{"formula": "Li2BeCl4", "sg": "Pmn21", "xc": "r2SCAN0", "atomic volume [Å3/atom]": 20.8}
{"formula": "Sn2MgSb2", "sg": "#164", "case": "treated as non-magnetic", "xc": "r2SCAN+rVV10", "atomic volume [Å3/atom]": 28.6}
{"formula": "RuTi2Si", "sg": "#157", "xc": "r2SCAN meta-GGA", "atomic volume [Å3/atom]": 14.7}
{"formula": "Fe2MnO4", "sg": "#156", "xc": "r2SCAN+U+rVV10", "atomic volume [Å3/atom]": 11.5, "measured": "Fe2MnO4 (Fd-3m): volume = 10.96 Å³/atom (diffraction)"}
{"formula": "CdBaSb2", "sg": "#131", "xc": "r2SCAN meta-GGA", "atomic volume [Å3/atom]": 34.8}
{"formula": "V2CoC2", "sg": "I4/mmm", "xc": "r2SCAN meta-GGA", "atomic volume [Å3/atom]": 9.7}
{"formula": "LaRhB", "sg": "Pnma", "xc": "r2SCAN meta-GGA", "atomic volume [Å3/atom]": 18.7}
{"formula": "Ni2MgH3", "sg": "#64", "xc": "r2SCAN meta-GGA", "atomic volume [Å3/atom]": 7.6}
{"formula": "ZrY2GeSe6", "sg": "#8", "xc": "r2SCAN+rVV10", "atomic volume [Å3/atom]": 26.6}
{"formula": "ZrSrO3", "sg": "#166", "xc": "r2SCAN meta-GGA", "atomic volume [Å3/atom]": 19.9, "measured": "ZrSrO3 (Pnma): volume = 13.79 Å³/atom (diffraction)"}
{"formula": "CaCuO2", "sg": "I41/amd", "xc": "r2SCAN+U", "atomic volume [Å3/atom]": 12.1}
{"formula": "TaInF8", "sg": "#166", "xc": "r2SCAN+rVV10", "atomic volume [Å3/atom]": 12.6}